Q: What does TM give for orthorhombic TaWV2S8 [Pmm2] ((010) in-plane biaxial strain of +0.8%)?
A: The magnetic moment per atom is 0.17 Bohr magnetons per atom.

When Co2B (I4/mcm) is measured, the net moment is 0.54 μB/atom (at a low temperature, by magnetometry, on a single crystal).
Task: estimate the MS-B86bl result for tetragonal Co2B [I4/mcm].
Answer: magnetic moment per atom 0.84 Bohr magnetons per atom

When ZnMnF6 (R-3) is measured, the saturation moment per atom is 0.359 μB (LiSbF6 type, 4.2 K, magnetization vs 1/H).
Task: estimate the WC result for rhombohedral ZnMnF6 [R-3].
Answer: magnetic moment per atom 0.38 Bohr magnetons per atom

Task: estimate the DFT-HSE06 result for rhombohedral CoPtF6 [R-3] ((10-10) in-plane biaxial strain of +0.8%).
Answer: magnetic moment per atom 0.38 Bohr magnetons per atom